crystal; space group; case; experiment; theory; remark; result
Pb2Pd; I4/mcm; -; -; r²SCAN+rVV10; -; enthalpy of formation -0.23 eV atom⁻¹
orthorhombic Sb2Se3; Pnma; -; band gap 1.2 eV (orthorhombic, 0 K, approximate); revPBE; it relaxed far from the starting structure; calculated E_gap 0.84 eV
spinel ZnCr2S4; Fd-3m; -; -; rVV10; -; "c33 131 GPa; c44 46.2 GPa; c66 46.2 GPa"
zincblende mercury selenide; F-43m; -; a = 6.086 Å; revPBE+D3; -; unit cell dimension a 6.149 Å
cadmium silicon phosphide chalcopyrite; -; -; Debye temperature 282 K (chalcopyrite); AM05; -; "longitudinal sound speed 5.82 km/s; transverse speed of sound 3.20 km/s; ΘD 382 K"
vacancy-ordered double perovskite cesium tin(IV) iodide; -; on the r2SCAN+rVV10 structure; -; LAK; -; calculated E_gap 0.52 eV
tetrahedrite Cu12S13Sb4; -; -; a = 10.34 Å (tetrahedrite); r²SCAN; -; unit cell dimension a 10.306 Å
K3Mo10O30; C2/m; -; -; revPBE; -; "unit cell dimension a 20.124 Å; length of lattice vector b 7.598 Å; cell parameter along the c axis 10.639 Å; β angle 122.15 °"
B2 thallium chloride; -; -; cohesive energy 121.7 kcal/mol, or 2.639 eV per atom; r²SCAN+rVV10; -; E_coh 3.05 eV atom⁻¹
filled skutterudite EuOs4Sb12; -; -; Debye temperature 304 K (filled skutterudite, single crystal, calorimetric, fitted together with an Einstein mode); BLYP; -; "longitudinal sound speed 3.84 km/s; transverse speed of sound 2.14 km/s; ΘD 238 K"
trigonal lithium hexafluorozirconate; -; -; -; vdW-DF-cx; without LO-TO splitting; maximum zone-center phonon frequency (no LO-TO splitting) 568 cm⁻¹
AlB2-type scandium diboride; P6/mmm; -; formation enthalpy -63.3 kcal/mol (298 K); LAK; -; enthalpy of formation -0.86 eV atom⁻¹
Co2MnSn; Fm-3m; -; formation enthalpy -62.5 kJ/mol, or -0.162 eV per atom (give or take 0.029, at 298 K, by direct synthesis calorimetry); vdW-DF3-opt2; -; enthalpy of formation -0.09 eV atom⁻¹
rhombohedral sulfur; R-3; -; volume 24.10 Å³/atom (diffraction); HSEsol; -; cell volume per atom 24.3 Å³ per atom
rocksalt lead selenide; -; on the r2SCAN+rVV10 structure; band gap 0.27 eV (powder, diffuse reflectance); QSGW; -; calculated E_gap 1.00 eV
bismuth telluroiodide; P3m1; -; a = 4.339, c = 6.854 Å (hexagonal layered polar ambient-pressure phase, x-ray diffraction); RPBE; it relaxed far from the starting structure; "unit cell dimension a 4.495 Å; cell parameter along the c axis 9.005 Å"
K2Sn2S5; C2/c; on the r2SCAN+rVV10 structure; -; an optimally tuned hybrid with spin-orbit coupling; -; calculated lowest direct bandgap 3.13 eV
BaO12Sm2Ti4; Pm; -; -; HSEsol; -; "unit cell dimension a 12.065 Å; length of lattice vector b 7.544 Å; cell parameter along the c axis 22.179 Å; β angle 90.38 °"
Au2Sc; I4/mmm; -; -; PBEsol; -; cell volume per atom 17.8 Å³ per atom
P12PrRu4; Im-3; -; -; r²SCAN+D4; 4f moments left out; total magnetic moment per atom 0.00 μB per atom
cobalt titanate; R-3; -; -; r²SCAN+U; in its own antiferromagnetic order; total magnetic moment per atom 0.00 μB per atom
indium nitride; -; -; formation enthalpy -4.2 kcal/mol (298 K); BLYP; -; enthalpy of formation 0.19 eV atom⁻¹
Ti3AlC2; P63/mmc; -; longitudinal speed of sound 8.88 km/s (polycrystal, ultrasonic pulse-echo), transverse speed of sound 5.44 km/s (312 MAX phase), Debye temperature 758 K (polycrystal, from elastic constants, ultrasonic pulse-echo); AM05; -; "longitudinal sound speed 8.97 km/s; transverse speed of sound 5.58 km/s; ΘD 791 K"
perovskite O3TiY; Pnma; -; volume 11.55 Å³/atom (293 K, diffraction); r²SCANh; -; cell volume per atom 11.5 Å³ per atom